AcTiO3 (Pm-3m) by r²SCAN -> density ρ 8.40 g/cm³, energy above the lowest-energy combination of other phases 5 meV per atom, atomisation energy per atom 6.85 eV/atom, electronic density of states at the Fermi level N(E$_{F}$) 0.35 per eV per atom
HgPt$_{2}$RbTl (I-4m2) by r²SCAN -> modulus of rigidity (G) 19 GPa, Young's modulus (Y) 52 GPa
sapphire (Al$_{2}$O$_{3}$), NM calculation by r²SCAN -> calculated minimum direct band gap 7.14 eV; vs observed: Al2O3 (hR10, R-3c): band gap 8.7 eV (ceramic, >99% purity)
Ge3B2O9 (C2) by GGA-PBE -> E$_{form}$ -1.86 eV/atom
Cu$_{2}$MnSiTe$_{4}$ (Pmn2$_{1}$) by r²SCAN -> maximum local magnetic moment 4.35 μB, magnetisation μ$_{0M}$ 0.00 T, magnetic energy difference ΔE = E$_{other}$ − E$_{FM}$ (lowest-energy other order) -5 meV per magnetic atom
defect chalcopyrite CdAl2S4 (I-4) by HSE -> magnetic moment 0.00 μB/atom
CaF$_{6}$LiTi (P-31c) by HSE -> calculated band gap E$_{g}$ 3.37 eV
K2CoFeTe3 (Cm) by r²SCAN -> maximum local magnetic moment 3.40 μB, magnetisation μ$_{0M}$ 0.00 T, magnetic energy difference ΔE = E$_{other}$ − E$_{FM}$ (lowest-energy other order) -55 meV per magnetic atom
Sn2(PO4)Cl (Ama2) by r²SCAN -> cell volume per atom 17.9 Å³ per atom; vs observed: volume 17.37 Å³/atom (diffraction)
KLiMn$_{2}$O$_{4}$ (C2/m) by r2SCAN+U+rVV10 -> maximum local magnetic moment 3.29 μB, magnetisation μ$_{0M}$ 0.00 T, magnetic energy difference ΔE = E$_{other}$ − E$_{FM}$ (lowest-energy other order) -62.8 meV per magnetic atom
BaBiF$_{6}$ (C2) by G0W0@HSE06 -> minimum direct energy gap E$_{g}$ from HSE06-based G₀W₀ 4.14 eV, difference between the lowest direct and fundamental band gaps (E$_{dir}$ − E$_{g}$) from G₀W₀ on top of HSE06 0.00 eV
Cu$_{3}$K$_{2}$Te$_{3}$ (P4/nmm) by r²SCAN -> E$_{form}$ -0.53 eV/atom
BaSrPI (R-3m) by DD-RSH-CAM with spin-orbit coupling -> calculated band gap E$_{g}$ 2.66 eV
K$_{2}$P$_{2}$Pt (Cmcm) by r²SCAN -> E$_{form}$ -0.39 eV/atom
RbScTe$_{2}$ (R-3m) by r²SCAN -> density ρ 4.66 g/cm³, atomisation energy per atom 3.80 eV/atom
BiF$_{2}$ORb (P4/nmm) by r²SCAN -> E$_{form}$ -2.28 eV/atom